First-principles data

Calculations on RbOsOBr4 [C2/m] with r²SCAN+D3(BJ) yield a ρ_calc of 5.513 g/cc, a mean distance to the closest neighbouring atom of 2.449 angstrom, an a-axis length of 13.01 angstrom, a unit cell dimension b of 3.711 angstrom, a lattice parameter c of 8.069 angstrom and an interaxial angle β in the conventional cell of 109.0 deg. Calculations on LaCdPTe [R-3m] with WC (remark: doubtful: it includes the strain energy of another functional's geometry) yield a formation energy per atom of -0.82 eV per atom. With DFT-HSE06, we obtain for tetragonal CaTiO3 [I4/mcm] (-2.25% uniaxial strain along [001]) a volume per atom of 11.1 Å³/atom. When unstrained CaTiO3 (I4/mcm) is measured, the volume is 11.76 Å³/atom (298 K, diffraction). Calculations on In2AsPS6 [Pmmm] with optPBE-vdW yield a hole effective mass mh* harmonically averaged over directions of 1.068 m₀ and an energy relative to the Imm2 ordering of 0.083 meV per atom. With DFT-r2SCAN, we obtain for Zr4NbN4 [I4/m] a bulk modulus B of 236 GPa. With DFT-r2SCAN, we obtain for CoInNi4 [Pm] a near-Fermi-level density of states (DOS, window half-width ≈ 0.2 eV) of 0.918 states/eV per atom, a near-EF spin polarization of -61.87 % and a maximum spin magnetic moment on a single atom of 1.942 μB. With DFT-PBEsol, we obtain for ZrCdMg2 [P4/mmm] a volume per atom of 20.8 Å³/atom. Calculations on IrPtNi3Al5 [P4mm] (under biaxial strain of +2.4% in the (001) plane) with SevenNet-l3i5 (machine-learned potential) yield a volume per atom of 13.1 Å³/atom. With DFT-PBEsol, we obtain for YbH4N2 [I4_1/amd] a volume per atom of 9.1 Å³/atom. In the lab, it shows a volume of 10.04 Å³/atom (293 K, diffraction). Calculations on BiNS2F6 [Cmmm] with rev-vdW-DF2 yield a volume per atom of 17.6 Å³/atom. With DFT-PBEsol, we obtain for Mn4Co8ZnIn3 [Pm-3m] (+1% biaxial strain in the (110) plane) a near-Fermi-level density of states (DOS, window half-width ≈ 0.4 eV) of 1.043 states/eV per atom, a near-EF spin polarization of 21.51 %, a maximum spin magnetic moment on a single atom of 3.207 μB, a strain energy per atom of 2.687 meV per atom and an average in-plane stress (σxx + σyy)/2 (tensile > 0) of 3.338 GPa. Calculations on Pb2Zr3O8 [C2/m] with DFT-HSE06 yield a theoretical E_gap of 4.45 eV. With DFT-PBEsol, we obtain for Sc2GeSe4 [Fd-3m] a bulk modulus B of 55 GPa. With TPSS, we obtain for FeAg3F7 [Cmmm] a magnetic moment per atom of 0.36 μ_B/atom. With DFT-r2SCAN, we obtain for Cu2Sn3GeTe6 [C2/m] a ρ_calc of 6.872 g/cc, a mean distance to the closest neighbouring atom of 2.892 angstrom, an a-axis length of 18.38 angstrom, a unit cell dimension b of 4.228 angstrom, a lattice parameter c of 8.455 angstrom and an interaxial angle β in the conventional cell of 103.5 deg. With DFT-PBEsol, we obtain for Fe14AlPb [Cmmm] (cell parameters taken from Fe14AlGe) a mean distance to the closest neighbouring atom of 2.377 angstrom and a mean Pb-site bond distance (CN = 8) of 2.495 angstrom. Calculations on Tl4AsP3S8Se8 [C2] with DFT-PBEsol yield a formation energy per atom of -0.11 eV per atom. With PBEsol+DMFT, we obtain for RuCo5Cu2 [Immm] a largest long-lived d-shell local moment in the paramagnetic state of 0.967 μB, a maximum equal-time d-shell moment of 1.670 μB and a quasiparticle mass enhancement of 2.517. Calculations on MgY2Ni4Sn3 [P-4m2] with OFR2 (remark: doubtful: it includes the strain energy of another functional's geometry) yield a formation energy per atom of -0.48 eV per atom. Calculations on IrAl8 [I4/mmm] with PET-OMat-S (machine-learned potential) (remark: doubtful: the cell is unstable against strain in DFT) yield a G_VRH of 21.90 GPa, a Young's modulus (Voigt–Reuss–Hill average) of 61.64 GPa, a c11 of 129.5 GPa, a c12 of 115.3 GPa, a c13 of 84.98 GPa and a c33 of 165.4 GPa. Calculations on PbI2 [Pnma] with DFT-r2SCAN yield a volume per atom of 45.8 Å³/atom. In the lab, PbI2 (R-3m) shows a volume of 41.84 Å³/atom (diffraction). Calculations on FeIr2Ge [Fm-3m] with RPA@PBEsol (remark: doubtful: it includes the strain energy of another functional's geometry) yield a formation energy per atom of -0.09 eV per atom. Calculations on Rb2ZnSnTe4 [I-42m] with DFT-PBEsol yield a Debye temperature from elastic constants of 141.9 K. Calculations on Au5Sn [R32] (-1.5% biaxial strain in the (0001) plane) with DFT-HSE06 yield a volume per atom of 18.1 Å³/atom. In the lab, unstrained Au5Sn (R32) shows a volume of 17.88 Å³/atom (diffraction).